Task: estimate the HSE06 result for Va_Si[0] in inverse perovskite Ba3OSi (40-atom simulation cell).
Answer: calculated largest gap near E_F 0.571 eV and calculated energy separation between the highest filled and lowest empty states 0.000 eV
Experimentally, undoped Ba3OSi (orthorhombic inverse perovskite, Pnma) has a band gap of 0.62 eV (ceramic, 300 K, diffuse reflectance).

Q: What does HSE06 give for K_i[0] in Br6KNaTe (space group P312) (27-atom simulation cell)?
A: The calculated largest gap near E_F is 2.470 eV, the calculated energy separation between the highest filled and lowest empty states is 0.000 eV, the M_tot per cell is 1 μ_B and the largest on-site spin moment is 0.144 μ_B.